With r2SCANh+SOC, we obtain for Pb2HgSn2S5 (space group #166) a calculated bandgap energy of 0.59 eV.
Calculations on cubic BaSnO3 with PBEsol yield a V/N of 14.0 Å^3/atom. In the lab, it shows a volume of 13.87 Å³/atom (diffraction).
Calculations on CdPtIn (space group #216) with PET-OMAD-S (machine-learned potential) yield a max. Γ phonon freq. (computed cell) of 161.3 cm-1.
Calculations on K2I3Cl (space group P-1) with PBEsol yield a V/N of 43.6 Å^3/atom.
Calculations on Al2SeS (space group P2/m) with BLYP+D3(BJ) yield an electron effective mass of 0.41 m0.
With PET-OMat-S+D3(BJ) (machine-learned potential), we obtain for Mg2Zn3O5 (space group I-4m2) (-3% biaxial strain in the (001) plane) a V/N of 11.8 Å^3/atom.
Calculations on Ir7Ga (space group #225) with r2SCAN (remark: without LO-TO splitting) yield a top zone-centre optical mode of 215 cm-1.
With QSGW, we obtain for ZrSn2S6 (space group R-3) a calculated bandgap energy of 1.82 eV.